When tetragonal NdNbO4 (neodymium niobate) [#141] is calculated with the Hubbard-I limit (on PBEsol, with multiplets scaled to measurement), the valence of the f ion in the Hubbard-I limit is 3 and the valence-band-to-f charge-transfer energy in the Hubbard-I approximation is 5.9 eV.